{"compound": "F7KSnZr", "space_group": "Pmna", "method": "PBE0", "average volume per atom [Å³ per atom]": 15.8, "experimental value": "volume 15.50 Å³/atom (diffraction)"}
{"compound": "zircon-type O4SiZr", "method": "r²SCAN", "largest principal value of the r2SCAN BTE lattice thermal conductivity tensor at 600 K [W/m·K]": 11.40}